Calculated properties

When cubic SrTiO₃ (biaxially strained by -1.5% in the (111) plane) is calculated with DFT (r2SCAN), the lattice parameter a is 3.881 Å, the calculated density is 5.216 g/cm3, the average nearest-neighbour interatomic distance is 2.096 Å, the shortest bond length from Sr to its first coordination sphere is 2.721 Å, the d_max from Sr to its first coordination shell is 2.767 Å and the strain along the (111) plane normal is 0.958 %. Measurements on unstrained SrTiO3 (Pm-3m) find a = 3.905 Å and a density of 5.122 g/cm³ (293 K).
We ran DFT (PBE) on BaCa₂PAs (space group P4mm) and found that its lattice parameter a is 5.041 Å, its lattice parameter c is 7.224 Å, its calculated density is 2.925 g/cm3 and its average nearest-neighbour interatomic distance is 2.876 Å.
We ran DFT (r2SCAN) on In₃NP₂ (space group Pm) (biaxially strained by -2.4% in the (001) plane) and found that its lattice parameter a is 6.694 Å, its b is 3.863 Å, its lattice parameter c is 9.817 Å, its calculated density is 5.500 g/cm3, its average nearest-neighbour interatomic distance is 2.308 Å and its shortest bond length from In to its first coordination sphere is 2.178 Å.
We ran DFT (PBE) on Rb₂PdCl₄ (space group P4/mmm) (biaxially strained by +2.4% in the (001) plane) and found that its lattice parameter a is 7.513 Å, its lattice parameter c is 4.369 Å, its calculated density is 2.822 g/cm3, its average nearest-neighbour interatomic distance is 2.657 Å, its shortest bond length from Pd to its first coordination sphere is 2.339 Å and its d_max from Pd to its first coordination shell is 2.339 Å. Experimentally, unstrained Rb2PdCl4 (P4/mmm) has a = 7.242, c = 4.356 Å (single crystal, single-crystal X-ray diffraction).
We ran DFT (PBEsol) on CoCuAl5 (space group Cm) (-1% biaxial strain in the (010) plane) and found that its lattice parameter a is 8.685 Å, its b is 2.829 Å, its lattice parameter c is 7.951 Å, its calculated density is 4.381 g/cm3, its average nearest-neighbour interatomic distance is 2.527 Å and its shortest bond length from Al to its first coordination sphere is 2.475 Å.
We ran r²SCAN+rVV10 on SnSiTe (space group P4/nmm) (+0.8% biaxial strain in the (001) plane) and found that its lattice parameter a is 3.763 Å, its lattice parameter c is 10.69 Å, its calculated density is 6.017 g/cm3, its average nearest-neighbour interatomic distance is 2.904 Å, its shortest bond length from Te to its first coordination sphere is 3.025 Å and its d_max from Te to its first coordination shell is 3.025 Å.
We ran DFT (PBE) on Hf3Zr2C5 (space group C2/m) (+1.6% uniaxial strain along [001]) and found that its lattice parameter a is 10.97 Å, its b is 3.295 Å, its lattice parameter c is 8.221 Å, its calculated density is 10.04 g/cm3, its average nearest-neighbour interatomic distance is 2.335 Å and its shortest bond length from C to its first coordination sphere is 2.332 Å.
When TiSi₆C₇ (space group R3m) (ε_[0001] = +0.75%, uniaxial) is calculated with DFT (PBEsol), the lattice parameter a is 3.101 Å, the lattice parameter c is 54.24 Å, the calculated density is 3.314 g/cm3, the average nearest-neighbour interatomic distance is 1.900 Å, the shortest bond length from C to its first coordination sphere is 1.887 Å and the d_max from C to its first coordination shell is 2.070 Å.
When AgCu₄Al₅ (space group C2/m) (ε_[010] = +1.2%, uniaxial) is calculated with DFT (r2SCAN), the lattice parameter a is 12.24 Å, the b is 4.110 Å, the lattice parameter c is 7.008 Å, the calculated density is 5.681 g/cm3, the average nearest-neighbour interatomic distance is 2.480 Å and the shortest bond length from Ag to its first coordination sphere is 2.644 Å.
We ran DFT (PBE) on Zr₂Ti₄NbN₇ (space group R3̄m) (12 GPa) and found that its lattice parameter a is 3.053 Å, its lattice parameter c is 52.42 Å, its calculated density is 6.652 g/cm3, its average nearest-neighbour interatomic distance is 2.148 Å, its shortest bond length from Zr to its first coordination sphere is 2.221 Å and its d_max from Zr to its first coordination shell is 2.231 Å.
When ZrSi2O6 (space group C222) (at 2 GPa) is calculated with DFT (PBEsol), the lattice parameter a is 5.157 Å, the b is 9.829 Å, the lattice parameter c is 5.983 Å, the calculated density is 2.666 g/cm3, the average nearest-neighbour interatomic distance is 1.653 Å and the shortest bond length from Zr to its first coordination sphere is 1.940 Å.
When Ta₂TiC₃ (space group P3̄m1) (ε_[0001] = -1.2%, uniaxial) is calculated with DFT (PBE), the lattice parameter a is 3.150 Å, the lattice parameter c is 7.571 Å, the calculated density is 11.38 g/cm3, the average nearest-neighbour interatomic distance is 2.208 Å, the shortest bond length from Ti to its first coordination sphere is 2.197 Å and the d_max from Ti to its first coordination shell is 2.197 Å.
We ran DFT (PBE) on SnGeSiO₆ (space group P2) and found that its lattice parameter a is 5.397 Å, its b is 6.036 Å, its lattice parameter c is 5.538 Å, its calculated density is 3.297 g/cm3, its average nearest-neighbour interatomic distance is 1.702 Å and its conventional unit-cell parameter β is 118.3 deg.
When Li₂Hf₂MnF₁₄ (space group C2/m) is calculated with PBE+U, the lattice parameter a is 8.742 Å, the b is 6.783 Å, the lattice parameter c is 8.703 Å and the conventional unit-cell parameter β is 91.10 deg.
We ran DFT (PBE) on Ti₃AlB (space group Pm3̄m) and found that its lattice parameter a is 4.269 Å, its calculated density is 3.871 g/cm3, its average nearest-neighbour interatomic distance is 2.312 Å, its shortest bond length from Ti to its first coordination sphere is 2.135 Å and its d_max from Ti to its first coordination shell is 2.135 Å.
When MoFe₂Al (space group I4/mmm) (biaxially strained by +2.25% in the (001) plane) is calculated with DFT (PBEsol), the lattice parameter a is 4.231 Å, the lattice parameter c is 5.602 Å, the calculated density is 7.770 g/cm3, the average nearest-neighbour interatomic distance is 2.537 Å, the shortest bond length from Fe to its first coordination sphere is 2.537 Å and the d_max from Fe to its first coordination shell is 2.537 Å.
When TiRuAs (space group P6̄2m) (2 GPa) is calculated with DFT (PBEsol), the lattice parameter a is 6.365 Å, the lattice parameter c is 3.732 Å, the calculated density is 8.518 g/cm3, the average nearest-neighbour interatomic distance is 2.512 Å and the mean distance d_avg of the 9 nearest atoms from the As site is 2.567 Å.
When TaNbP₂ (space group C2) is calculated with DFT (r2SCAN), the lattice parameter a is 4.709 Å, the b is 11.43 Å, the lattice parameter c is 7.443 Å, the calculated density is 8.801 g/cm3, the average nearest-neighbour interatomic distance is 2.532 Å and the conventional unit-cell parameter β is 108.4 deg.
We ran DFT (PBEsol) on SiO2 (space group C2) and found that its lattice parameter a is 6.866 Å, its b is 7.669 Å, its lattice parameter c is 6.777 Å, its calculated density is 2.294 g/cm3, its average nearest-neighbour interatomic distance is 1.622 Å and its conventional unit-cell parameter β is 102.8 deg. As measured, SiO2 (amorphous, fused quartz) has a density of 2200 kg/m³ (298 K).
When PdNiGe2 (space group Pmn21) (+1.2% biaxial strain in the (001) plane) is calculated with DFT (PBE), the lattice parameter a is 3.596 Å, the b is 5.697 Å, the lattice parameter c is 6.015 Å, the calculated density is 8.365 g/cm3, the average nearest-neighbour interatomic distance is 2.445 Å and the shortest bond length from Pd to its first coordination sphere is 2.438 Å.
We ran DFT (PBE) on Sn₂Si₃Ge₅ (space group Imm2) (biaxially strained by -1% in the (001) plane) and found that its lattice parameter a is 4.083 Å, its b is 20.48 Å, its lattice parameter c is 5.864 Å, its calculated density is 4.638 g/cm3, its average nearest-neighbour interatomic distance is 2.457 Å and its shortest bond length from Ge to its first coordination sphere is 2.403 Å.
When HfZrTa3NbC6 (space group Cm) (+0.75% uniaxial strain along [001]) is calculated with DFT (r2SCAN), the lattice parameter a is 13.93 Å, the b is 3.201 Å, the lattice parameter c is 6.467 Å, the calculated density is 11.57 g/cm3, the average nearest-neighbour interatomic distance is 2.232 Å and the shortest bond length from Nb to its first coordination sphere is 2.226 Å.
We ran DFT (PBEsol) on CdZn4S5 (space group R3m) and found that its lattice parameter a is 3.837 Å, its lattice parameter c is 47.54 Å, its calculated density is 4.391 g/cm3 and its average nearest-neighbour interatomic distance is 2.334 Å.
We ran DFT (PBEsol) on HfNbTi₂Si₄ (space group Pmmm) (biaxially strained by +1% in the (001) plane) and found that its lattice parameter a is 3.654 Å, its b is 4.488 Å, its lattice parameter c is 7.492 Å, its calculated density is 6.480 g/cm3, its average nearest-neighbour interatomic distance is 2.590 Å and its shortest bond length from Si to its first coordination sphere is 2.555 Å.
When LuYAl₂O₆ (space group R32) (3 GPa) is calculated with DFT (r2SCAN), the lattice parameter a is 5.223 Å, the lattice parameter c is 12.51 Å, the calculated density is 6.974 g/cm3, the average nearest-neighbour interatomic distance is 1.943 Å, the shortest bond length from Al to its first coordination sphere is 1.873 Å and the d_max from Al to its first coordination shell is 1.880 Å.
We ran DFT (LDA) on Hf5Nb3 (space group Pm) (at 15 GPa) and found that its lattice parameter a is 5.252 Å, its b is 2.801 Å, its lattice parameter c is 9.619 Å, its calculated density is 13.74 g/cm3, its average nearest-neighbour interatomic distance is 2.718 Å and its shortest bond length from Hf to its first coordination sphere is 2.686 Å.
We ran DFT (PBEsol) on RuNi₃ (space group Pmmn) and found that its lattice parameter a is 4.103 Å, its b is 5.013 Å, its lattice parameter c is 4.323 Å, its calculated density is 10.35 g/cm3, its average nearest-neighbour interatomic distance is 2.487 Å and its shortest bond length from Ru to its first coordination sphere is 2.497 Å.
When Sc₂InN₃ (space group P3̄m1) (biaxially strained by +1% in the (0001) plane) is calculated with DFT (LDA), the lattice parameter a is 3.223 Å, the lattice parameter c is 7.653 Å, the calculated density is 5.951 g/cm3, the average nearest-neighbour interatomic distance is 2.238 Å, the shortest bond length from N to its first coordination sphere is 2.219 Å and the d_max from N to its first coordination shell is 2.298 Å.
When CrFeO₃ (space group R32) (biaxially strained by +1.5% in the (112̄0) plane) is calculated with DFT (PBE), the lattice parameter a is 5.060 Å, the lattice parameter c is 13.88 Å, the calculated density is 5.120 g/cm3, the average nearest-neighbour interatomic distance is 1.957 Å, the shortest bond length from Cr to its first coordination sphere is 1.948 Å and the d_max from Cr to its first coordination shell is 2.051 Å. Experimentally, unstrained CrFeO3 (R-3c) has a density of 5 g/cm³.
We ran DFT (r2SCAN) on In₂GaYN₄ (space group Pm) (ε_[001] = +1%, uniaxial) and found that its lattice parameter a is 5.495 Å, its b is 3.508 Å, its lattice parameter c is 6.260 Å, its calculated density is 6.114 g/cm3, its average nearest-neighbour interatomic distance is 2.075 Å and its shortest bond length from In to its first coordination sphere is 2.156 Å.
When ScMg₂Se₃F (space group P6̄m2) (biaxially strained by -1.5% in the (0001) plane) is calculated with DFT (PBEsol), the lattice parameter a is 3.732 Å, the lattice parameter c is 10.28 Å, the calculated density is 4.681 g/cm3, the average nearest-neighbour interatomic distance is 2.529 Å, the shortest bond length from Sc to its first coordination sphere is 2.154 Å and the d_max from Sc to its first coordination shell is 2.154 Å.
When W₂ZrTiN₄ (space group Cmmm) (2 GPa) is calculated with DFT (PBEsol), the lattice parameter a is 6.152 Å, the b is 8.661 Å, the lattice parameter c is 3.043 Å, the calculated density is 11.53 g/cm3, the average nearest-neighbour interatomic distance is 2.127 Å and the mean distance d_avg of the 6 nearest atoms from the W site is 2.166 Å.